Calculated properties

Within optB86b-vdW, wurtzite-stannite Cu2CdSiS4 is found to have a volume of 19.2 Å³/atom. In experiments on it, the volume is 19.24 Å³/atom (diffraction).

Within rVV10, gamma-titanium aluminide is found to have a formation energy of -0.40 eV/atom. In experiments on it, the formation enthalpy is -72.7 kJ/mol.

Within BEEF-vdW, Ba1 In2 La2 Se7 [Pbam, orthorhombic] is found to have a formation energy of -1.47 eV/atom.

GdB6 (gadolinium hexaboride) [Pm-3m, cubic] was studied in vdW-DF3-opt2, where its spin moment of Gd equals 6.77 μB. Experimentally, GdB6 (Pm-3m) has an ordered moment of 6.9 μB (for Gd, neutron diffraction).

Within PBE+D3, half-Heusler ZrNiSn [F-43m] is found to have an isotropic shear modulus of 79.1 GPa, an isotropic Young's modulus of 198 GPa, an isotropic Poisson's ratio of 0.250, an elastic constant C11 of 254 GPa, an elastic constant C12 of 70.5 GPa and an elastic constant C13 of 70.5 GPa. Experiment gives it a shear modulus of 75.1 GPa (half-Heusler, isotropic polycrystal, printed as c44, RUS), a Young's modulus of 214 GPa (half-Heusler, polycrystal, PECS sintered, RUS) and a Poisson's ratio of 0.262 (half-Heusler, polycrystal, RUS).

Within LAK, MgAgAs-type ErPdSb is found to have a lattice constant a of 6.625 Å. In the lab, ErPdSb (F-43m) shows a = 6.472 Å (single crystal, single-crystal X-ray diffraction).

Within r2SCANh, rock salt sodium bromide [Fm-3m, cubic] (using the r2SCAN-rVV10 relaxed structure) is found to have a computed least direct gap of 5.70 eV. When it is measured, the band gap is 7.5 eV (NaCl structure).

Within r2SCAN0, beta-HfB2O5 is found to have a lattice constant a of 4.365 Å, a lattice constant b of 6.869 Å, a lattice constant c of 8.923 Å and a cell angle β of 90.73 degrees. In experiments on it, a = 4.384, b = 6.905, c = 8.973 Å (X-ray diffraction, on the paper's own axes).

layered LiVO2 [R-3m] was studied in r2SCAN+D3, where its computed least direct gap equals 0.67 eV.

Within r2SCAN, Au1 Nb3 [Pm-3n, cubic] is found to have a volume of 17.8 Å³/atom. Experiment gives it a volume of 17.73 Å³/atom (diffraction).

orthorhombic platinum silicide [Pnma, orthorhombic] was studied in revTPSS, where its lattice constant a equals 5.575 Å, its lattice constant b equals 3.587 Å and its lattice constant c equals 5.923 Å. Experimentally, PtSi (Pnma) has a = 5.61, b = 3.6, c = 5.95 Å (powder, X-ray diffraction, on the paper's own axes).

CuF [F-43m] was studied in revPBE+D3, where its magnetic moment equals 0.00 μB/atom.

Within r2SCANh, Ba3Cr2O8 (barium chromate(V)) [R-3m, rhombohedral] is found to have a spin moment of Cr of 0.76 μB.

CaZnOS [P63mc] was studied in vdW-DF2, where its formation energy equals -2.12 eV/atom.

Within G0W0@PBE, Ba1 S5 Sn2 [Pccn, orthorhombic] (using the r2SCAN-rVV10 relaxed structure) is found to have a computed least direct gap of 2.62 eV.

Within revPBE+D3, marcasite ruthenium diphosphide is found to have a formation energy of -0.74 eV/atom.

rock-salt SrTe [Fm-3m] was studied in MS2, where its formation energy equals -1.82 eV/atom.

Within r2SCAN, CaC2-type potassium superoxide is found to have a spin moment of O of 0.33 μB.

Within revTPSS, hcp rhenium is found to have an isotropic shear modulus of 196 GPa, an isotropic Young's modulus of 506 GPa, an isotropic Poisson's ratio of 0.290, an elastic constant C11 of 674 GPa, an elastic constant C12 of 297 GPa and an elastic constant C13 of 232 GPa. Measurements on it find a shear modulus of 181 GPa (polycrystal, 298 K), a Young's modulus of 460 GPa (hcp, 293 K, in tension), a Poisson's ratio of 0.286 (hcp (A3)), a C11 of 616 GPa (hexagonal, single crystal, 298 K), a C12 of 277 GPa (hexagonal, single crystal, 293 K, ultrasonic) and a C13 of 207.8 GPa (hexagonal, single crystal, 298 K).

Ba2CuTeO6 [C2/m] was studied in PBE+D3, where its volume equals 14.5 Å³/atom. When Ba2CuTeO6 (I4/m) is measured, the volume is 13.50 Å³/atom (diffraction).

Br1 Cu1 Se3 [Pmna, orthorhombic] was studied in B3LYP, where its volume equals 29.9 Å³/atom. As measured, Br1 Cu1 Se3 (Pmna) has a volume of 24.80 Å³/atom (diffraction).

Within r2SCAN+D4, cubic CaZrO3 [Pm-3m] is found to have a lattice constant a of 4.105 Å. In experiments on it, a = 4.02 Å (diffraction).

Within AM05, tetragonal thallium monoselenide [I4/mcm, tetragonal] is found to have a volume of 28.5 Å³/atom. In the lab, it shows a volume of 28.02 Å³/atom (diffraction).

Co1 Li3 Mn1 Ni1 O6 [C2, monoclinic] was studied in rev-vdW-DF2, where its lattice constant a equals 4.968 Å, its lattice constant b equals 8.601 Å, its lattice constant c equals 4.997 Å and its cell angle β equals 109.47 degrees.